MACE-MPA-0 (machine-learned potential) run on ordered Mg0.5Zn0.5Se (space group R-3m), uniaxial strain ε = -3.6% along [0001] finished: cell volume per atom = 19.7 Å^3/atom
r2SCAN meta-GGA run on AlB2-type TaB2 (space group P6/mmm) finished: C13 = 212.1 GPa, C33 = 461.9 GPa, C44 = 228.8 GPa, orientationally averaged unscreened plasma frequency = 9.348 eV, Drude ħω_p (ab-plane component) = 9.206 eV, free-carrier plasma energy in the c direction = 9.625 eV
DFT (PBEsol) run on ordered Ga0.5Al0.5N (space group P3m1) finished: cell volume per atom = 10.9 Å^3/atom
PET-MAD-S 1.6 (machine-learned potential) run on 1T-palladium ditelluride, uniaxial strain ε = -4.5% along [11-20] finished: cell volume per atom = 25.1 Å^3/atom [observed: unstrained PdTe2 (P-3m1): volume 23.90 Å³/atom (113 K, diffraction)]
PET-OMAD-S (machine-learned potential) run on rock-salt scandium monoselenide (space group Fm-3m) finished: E_f = -1.70 eV/atom
SCAN run on rock-salt BaSe (space group Fm-3m), +1% biaxial strain in the (001) plane finished: E_strained − E_unstrained = 1.802 meV atom⁻¹, mean biaxial stress (tension positive) = 0.929 GPa
DFT (PBE) run on anatase titanium dioxide (space group I41/amd), (001) biaxial strain, ε∥ = +2%, ε⊥ = 0 finished: directionally averaged hole effective mass (harmonic mean) = 1.489 m₀, E_strained − E_unstrained = 11.99 meV atom⁻¹, mean biaxial stress (tension positive) = 8.355 GPa [observed: unstrained TiO2 (anatase, I41/amd): hole mass 0.8 m_e (298 K)]
rSCAN run on B3 beryllium sulfide finished: cell volume per atom = 14.4 Å^3/atom
PET-OMAD-S (machine-learned potential) run on Ba3PbSe4 (space group Pm-3m) finished: K0 = 40 GPa
PBE+D3(BJ) run on rutile germania, -3.6% (001) biaxial strain finished: E_strained − E_unstrained = 30.83 meV atom⁻¹, mean biaxial stress (tension positive) = -14.88 GPa
DFT (PBEsol) run on beta-cristobalite silica (space group I-42d), (001) biaxial strain, ε∥ = +2.25%, ε⊥ = 0 finished: E_strained − E_unstrained = 1.817 meV atom⁻¹, mean biaxial stress (tension positive) = 0.977 GPa
r2SCAN meta-GGA run on hexagonal yttria (space group P-3m1) (remark: doubtful: it includes the strain energy of another functional's geometry) finished: E_f = -3.88 eV/atom [observed: Y2O3 (C): formation enthalpy -1905.3 kJ/mol (298 K)]
PW91 run on AlGeNa (space group P4/nmm) finished: calculated band gap Eg = 0.00 eV
r2SCAN+D3(BJ) run on niobium diphosphide (NbP2) (space group P6/mmm) finished: cell volume per atom = 14.5 Å^3/atom
DFT (PBE) run on AlCu (space group R-3m) finished: resistivity–mean free path product in the basal plane = 6.699 10⁻¹⁶ Ω m², ρ0λ along c = 10.27 10⁻¹⁶ Ω m²
DFT (PBEsol) run on HfZrN2 (space group P4/nmm) finished: lowest optical phonon frequency at Γ (imaginary shown as negative) = 115.6 1/cm, e-ph resistivity at 300 K (I ∥ ab) = 11.82 μΩ·cm, phonon contribution to the c-axis resistivity at 300 K = 13.58 μΩ·cm, electron-phonon coupling constant λ = 0.699, mean free path of electrons at 300 K = 5.889 nm